Pb$_{4}$HgSe$_{3}$Te$_{2}$ [R3m] was studied in r2SCAN, where its effective mass of electrons equals 0.21 m₀.
Within HSE06, Sc$_{6}$CuAuIn$_{4}$ [I4/mmm] ((001)-plane biaxial strain: -3%) is found to have a V/N of 20.8 Å³/atom.
L10 NiPt [P4/mmm] was studied in LDA (remark: doubtful; without LO-TO splitting), where its maximum zone-center phonon frequency (no LO-TO splitting) equals 266 cm^-1.
Within r²SCAN+D3(BJ)-ATM, post-perovskite MgGeO3 [Cmcm] (+2.25% uniaxial strain along [010]) is found to have a total (electronic + ionic) dielectric constant of 21.8. As measured, unstrained MgGeO3 (Pbca) has a static permittivity of 6.8 (polycrystal, microwave dielectric measurement).
Within PET-OMat-S (machine-learned potential), CsMgSbCl$_{6}$ [P312] is found to have a ΔE$_{f}$ of -1.67 eV per atom.
W$_{2}$TaAl$_{3}$ [Cmmm] was studied in OFR2, where its ΔE$_{f}$ equals -0.08 eV per atom.
AlB2PAs2 [Imm2] (+2.4% uniaxial strain along [010]) was studied in HSE06, where its calculated minimum vertical band gap equals 1.875 eV, its strain energy equals 6.290 meV/atom and its uniaxial tensile stress (negative in compression) equals 5.339 GPa.
Within PET-OMat-S (machine-learned potential), NbIr$_{3}$ [P6$_{3}$/mmc] (keeping the WIr$_{3}$ lattice) is found to have a lowest optical phonon frequency at Γ (imaginary shown as negative) of 106.5 cm^-1.
Ti$_{2}$TaAu [Ama2] was studied in PET-OMAD-S (machine-learned potential), where its K$_{0}$ equals 156 GPa.
Within PET-OMat-S+D3(BJ) (machine-learned potential), AlGaSe2 [Cm] (on the lattice of AlGaTe2) is found to have a lowest optical phonon frequency at Γ (imaginary shown as negative) of 48.78 cm^-1.
Within r2SCAN, Mg$_{3}$ZnO$_{4}$ [C2/m] ((100)-plane biaxial strain: +1.5%) is found to have a longest O bond length in the first coordination shell of 2.152 Å and a strain along the (100) plane normal of -0.676 %.
Within r²SCAN+D3(BJ), Na$_{2}$InGaS$_{4}$ [I$\bar{4}$] (remark: without LO-TO splitting) is found to have a maximum zone-center phonon frequency (no LO-TO splitting) of 365 cm^-1.